Benchmark for (H3O)2SnCl6·8H2O (P21/c)

Volume: calculated: r2SCAN+rVV10 10.99 Å³/atom | expt.: 11.61 Å³/atom (diffraction)